DFT results

According to DFT-LDA, SnSe2 (R-3m) has a lowest q = 0 optical phonon frequency ν_opt (minus sign if imaginary) of 106.7 cm-1.

At the MACE-MPA-0 (machine-learned potential) level, ZrZn3 (Pm-3m, cubic) shows an E_form of -0.27 eV atom⁻¹.

According to HSE, CdZn3O4 (R3m, rhombohedral) has a unit-cell parameter a of 3.299 Å, a c-axis length of 32.91 Å, a ρ_calc of 5.983 g/cc, an avg. NN distance rNN of 1.990 Å, a min. Cd–1NN distance of 2.140 Å and a longest Cd–neighbour distance in the first coordination sphere of 2.195 Å.

At the PET-OMAD-S (machine-learned potential) level, CdAl4N4Te (R3m, rhombohedral) shows a lowest q = 0 optical phonon frequency ν_opt (minus sign if imaginary) of 32.78 cm-1.

According to HSE, ScPtCuZn (F-43m, cubic) (remark: without LO-TO splitting) has a highest-frequency Γ mode without LO–TO splitting of 251 cm-1.

According to WC, BaSr3Sn2S8 (C2, monoclinic) (remark: doubtful: it includes the strain energy of another functional's geometry) has an enthalpy of mixing ΔH_mix from the Ama2 end members Sr2SnS4 and Ba2SnS4 of 3.251 meV per atom.

At the SCAN+rVV10 level, La2AgCd3 (P-6m2, hexagonal) shows a N(E) within ~0.2 eV of EF of 0.648 states/eV per atom.

At the HSE level, FeHCl6 (C2/m, monoclinic) (at a pressure of 2 GPa) shows a computed band gap of 0.43 eV.

According to HSE, Au2GeSe2Te (Imm2, orthorhombic) has an average volume per atom of 27.0 Å^3/atom.

At the r²SCAN level, BaSr3Au2O4I2 (Cm, monoclinic) shows an average distance from Ba to its 3 nearest neighbors of 2.561 Å and an average distance from Sr to its 3 nearest neighbors of 2.451 Å.

According to DFT-LDA, In2B2AsP3 (Pm) has a computed band gap of 0.00 eV.

At the r²SCAN level, K5AuIBr3 (Cm) shows a directionally averaged hole effective mass (harmonic mean) of 3.398 mₑ, a highest zone-center phonon frequency of the computed cell of 134.4 cm-1 and an enthalpy of mixing ΔH_mix from the C2/m end members K5AuI4 and K5AuBr4 of 4.068 meV per atom.

In experiments on TiSe (P63/mmc), the volume is 17.06 Å³/atom (diffraction). According to GFN1-xTB (tight binding), titanium monoselenide (P-6m2, hexagonal) has an average volume per atom of 18.1 Å^3/atom.

At the r²SCAN level, Ti4GaSn (C2/m) shows a Ga-site bond length averaged over the 12 nearest neighbours of 2.889 Å.

At the GGA-PBEsol level, CdZnTe2 (Pmc21) (+4.5% shear strain between [100] and [001]) shows a computed band gap of 0.83 eV.

At the BEEF-vdW level, W3NbC4 (Amm2, orthorhombic) shows an E_form of -0.17 eV atom⁻¹.

At the r²SCAN level, NaLiCdO2 (C2/m, monoclinic) (remark: without LO-TO splitting) shows a highest-frequency Γ mode without LO–TO splitting of 559 cm-1.

At the mBJ level, GaAl2As2Sb (I-4m2, tetragonal) shows a directionally averaged hole effective mass (harmonic mean) of 0.242 mₑ.

At the GGA-PBEsol level, In2Al3As5 (R3m, rhombohedral) shows an average electron effective mass of 0.06 mₑ.

As measured, RbLaS2 (R-3m) has a band gap of 3.84 eV (doped, band edge in photoluminescence excitation). According to WC, RbLaS2 (R3m) has a computed band gap of 2.69 eV.

At the PET-OMat-S (machine-learned potential) level, CaAuB (P-6m2) shows a G_Hill of 28.18 GPa, an E_Hill of 75.90 GPa, a single-crystal elastic constant C11 of 131.8 GPa, a single-crystal elastic constant C12 of 91.76 GPa, a single-crystal elastic constant C13 of 56.96 GPa and a single-crystal elastic constant C33 of 94.67 GPa.

According to mBEEF, Fe2CrCSn (P4/mmm, tetragonal) (uniaxially strained by +1.5% along [001]) has an average volume per atom of 12.4 Å^3/atom.

At the DFT-LDA level, Zr2N2Te (P63/mmc) (-1% biaxial strain in the (0001) plane) shows a N(E) within ~0.2 eV of EF of 0.122 states/eV per atom.

According to BEEF-vdW, MgNi3S4 (P-43m, cubic) has a N(E) within ~0.2 eV of EF of 0.911 states/eV per atom.

In experiments on GaAl2N3 (alloy, P63mc), the refractive index is 2.176 (film, in the basal plane, prism coupling at 632.8 nm). According to HSE06+BSE, GaAl2N3 (I4/mmm, tetragonal) (-2.4% (001) biaxial strain) has an index of refraction at 589 nm (excitons included) of 2.335.

At the r²SCAN level, In2Al2AsP3 (P3m1, trigonal) shows an average volume per atom of 23.6 Å^3/atom.

According to GGA-PBEsol, YCu2Al (R-3m, rhombohedral) has a θD^el of 333.4 K.

According to GGA-PBEsol, Mg6RhIn2 (P-62m, hexagonal) has a lowest q = 0 optical phonon frequency ν_opt (minus sign if imaginary) of 52.15 cm-1, a phonon-limited in-plane resistivity ρab at 300 K of 13.41 μΩ cm, a phonon contribution to the c-axis resistivity at 300 K of 12.09 μΩ cm, an electron-phonon mass enhancement parameter λ of 0.292 and an electronic mean free path ℓ at 300 K of 13.94 nm.

At the r²SCAN level, Ba3GeO (Pm-3m, cubic) shows a highest zone-center phonon frequency of the computed cell of 318.4 cm-1.

At the r²SCAN level, Pd3NaAg2O6 (P2/m, monoclinic) shows a N(E) within ~0.4 eV of EF of 0.395 states/eV per atom.

According to r²SCAN, Tl3NbS4 (I-43m) has a lowest q = 0 optical phonon frequency ν_opt (minus sign if imaginary) of 25.73 cm-1, a one-third of the trace of the high-frequency dielectric tensor of 6.408, a direction-averaged n(0) of 2.531 and a birefringence Δn (ne − no) of 0.000.

According to GGA-PBEsol, Hf3ZrRh2 (P4/mmm, tetragonal) has an intrinsic resistivity at 300 K of 35.4 μΩ cm.